First-principles data

Q: What does GFN1-xTB (tight binding) give for zinc-blende germanium carbide?
A: The effective mass of electrons is 0.36 m_0.

Task: estimate the PBE result for Pt$_3$CoGe$_2$Si$_2$ [Pm].
Answer: theoretical density 11.53 g/cm³, ⟨d$_{NN}$⟩ 2.386 angstrom, unit cell dimension a 5.508 angstrom, cell length b 3.609 angstrom, lattice constant c 6.128 angstrom and conventional-cell β 90.18 deg

Q: What does GFN1-xTB (tight binding) give for HfTi3O8 [Cm] (-0.5% biaxial strain in the (100) plane) (remark: doubtful)?
A: The hole eff. mass (directional harmonic avg.) is 3.715 m_0.

Task: estimate the PBEsol result for SnZnBr$_6$ [R$\bar{3}$].
Answer: atomic volume 27.3 Å³ per atom

Experimentally, Mo (Im-3m) at ambient pressure has a band gap of 0 eV (a metal, no gap).
Q: What does PBE give for Mo [Im-3m] (at 8 GPa)?
A: The computed energy band gap is 0.00 eV.

Q: What does PBEsol+D3 give for bütschliite CaK$_2$C$_2$O$_6$ (+4.5% strain along [1$\bar{1}$00], no Poisson relaxation)?
A: The hole eff. mass (directional harmonic avg.) is 2.333 m_0, the E$_{strained}$ − E$_{unstrained}$ is 9.690 meV/atom and the σ (uniaxial, tension positive) is 4.927 GPa.

Task: estimate the SevenNet-l3i5 (machine-learned potential) result for CdMnO2 [R-3m] (at 10 GPa).
Answer: atomic volume 11.6 Å³ per atom

Task: estimate the PBE result for VFe2Al [Fm-3m] (+1% biaxial strain in the (110) plane).
Answer: lowest optical phonon frequency at Γ (imaginary shown as negative) 221.7 1/cm

Q: What does PBEsol give for AlScBi$_2$O$_6$ [P4/mmm]?
A: The effective mass of electrons is 0.16 m_0.

Q: What does SevenNet-0+D3(BJ) (machine-learned potential) give for ordered Mg$_{0.5}$Zn$_{0.5}$In$_2$O$_4$ [F$\bar{4}$3m] (remark: without LO-TO splitting)?
A: The top zone-centre optical mode is 577 1/cm.

In the lab, Ba0.5Sr0.5TiO3 (alloy, Pm-3m) shows an optical gap of 3.2 eV (film, spin-coated at 8000 rpm on Si, annealed at 850 C, Tauc plot from reflectance).
Q: What does TPSS give for ordered Ba$_{0.5}$Sr$_{0.5}$TiO$_3$ [Cm]?
A: The computed energy band gap is 2.28 eV.

Experiment gives unstrained SnO2 (rutile, P42/mnm) a band gap of 3.7 eV (0 K).
Q: What does GW (G0W0@PBE) give for rutile stannic oxide (+2% (001) biaxial strain)?
A: The computed energy band gap is 2.27 eV.

Q: What does GLLB-SC give for Sc2InGaSe6 [R3] (+1% biaxial strain in the (0001) plane)?
A: The computed E$_g$^dir is 1.281 eV.

Task: estimate the LDA result for selenium [Pbam] (remark: doubtful).
Answer: mean Fermi speed 11.31 10⁵ m/s

Q: What does PBEsol give for GaVS4 [Cmmm] (at 2.5 GPa)?
A: The volumetric change is -2.712 %.

In experiments on unstrained BiI (C2/m), the band gap is 0.09 eV (ARPES).
Q: What does PBE+D3(BJ) give for β-BiI [C2/m] (+2% uniaxial strain along [100])?
A: The computed energy band gap is 0.61 eV.

Task: estimate the PBE result for Zn$_3$Cu [P6$_3$/mmc].
Answer: atomic volume 13.8 Å³ per atom

Q: What does PET-OMat-S (machine-learned potential) give for ordered Ba$_2$Mg$_{0.5}$Zn$_{0.5}$As$_2$ [I222] (-2.25% (001) biaxial strain)?
A: The atomic volume is 31.1 Å³ per atom.

Task: estimate the LDA result for ordered PbS$_{0.25}$Se$_{0.25}$Te$_{0.5}$ [R3m] (+1% (0001) biaxial strain).
Answer: unit cell dimension a 4.396 angstrom, lattice constant c 42.07 angstrom, theoretical density 8.454 g/cm³, ⟨d$_{NN}$⟩ 3.058 angstrom, minimum first-shell distance around Se 3.031 angstrom and first-shell Se bond distance (max.) 3.049 angstrom

Task: estimate the SevenNet-0 (machine-learned potential) result for NiPtMo [Imm2] (+2% strain along [001], no Poisson relaxation).
Answer: E$_{strained}$ − E$_{unstrained}$ 5.615 meV/atom and σ (uniaxial, tension positive) 6.337 GPa

Task: estimate the rev-vdW-DF2 result for MoTiS$_2$Te$_2$ [P$\bar{6}$m2] (+0.5% (0001) biaxial strain).
Answer: perpendicular strain ε$_⊥$ along the (0001) normal -0.350 %

Q: What does PET-MAD-S 1.6+D3(BJ) (machine-learned potential) give for GeSSe [P3m1]?
A: The incompressibility is 40 GPa.

Q: What does PBE give for a sheet of CoCuSeTe (cell parameters taken from FeCoSeTe)?
A: The DOS near E$_F$ (about ±0.2 eV) is 0.849 states/eV per atom, the spin polarisation in the vicinity of the Fermi level is -44.15 % and the largest atomic spin magnetic moment is 1.771 μB.

Task: estimate the HSE06+D3(BJ) result for Cu2InGaO4 [P2/m].
Answer: computed E$_g$^dir 2.084 eV

Task: estimate the r2SCAN result for Hf$_2$SrPbO$_6$ [P$\bar{6}$m2] (remark: doubtful).
Answer: hole eff. mass (directional harmonic avg.) 1.659 m_0

Task: estimate the GFN1-xTB (tight binding) result for SnGeSi$_4$ [P3m1] (+0.75% [1$\bar{1}$00] uniaxial strain) (remark: without LO-TO splitting).
Answer: top zone-centre optical mode 423 1/cm

Q: What does PET-MAD-S 1.6+D3(BJ) (machine-learned potential) give for cubic BaTiO3 [Pm-3m] (+1% uniaxial strain along [001])?
A: The E$_{strained}$ − E$_{unstrained}$ is 0.982 meV/atom and the σ (uniaxial, tension positive) is 2.473 GPa.

Task: estimate the revPBE result for a sheet of HAlO$_2$ (uniaxial ΔL/L$_0$ = -1.2% along the in-plane direction orthogonal to a shortest lattice vector).
Answer: E$_{vac}$ − E$_{VBM}$ 5.77 eV

Q: What does LDA give for ScB$_3$N$_4$ [Imm2]?
A: The DOS near E$_F$ (about ±0.2 eV) is 0.193 states/eV per atom.

Experimentally, TlInSe2 (I4/mcm) has a volume of 27.90 Å³/atom (diffraction).
Q: What does r2SCAN give for tetragonal thallium indium diselenide [I4/mcm]?
A: The atomic volume is 28.8 Å³ per atom.

Q: What does PBEsol give for ordered Sn$_{0.375}$Si$_{0.125}$Ge$_{0.5}$ [P3m1]?
A: The unit cell dimension a is 4.215 angstrom, the lattice constant c is 13.86 angstrom, the theoretical density is 5.252 g/cm³ and the ⟨d$_{NN}$⟩ is 2.531 angstrom.

Experimentally, MnKP (P4/nmm) has an ordered moment of 3.96 μB (powder, for Mn, 12 K, neutron diffraction).
Q: What does PBE give for MnKP [P4/nmm] (remark: not the ground state)?
A: The DOS near E$_F$ (about ±0.2 eV) is 0.745 states/eV per atom, the spin polarisation in the vicinity of the Fermi level is -45.39 % and the largest atomic spin magnetic moment is 1.756 μB.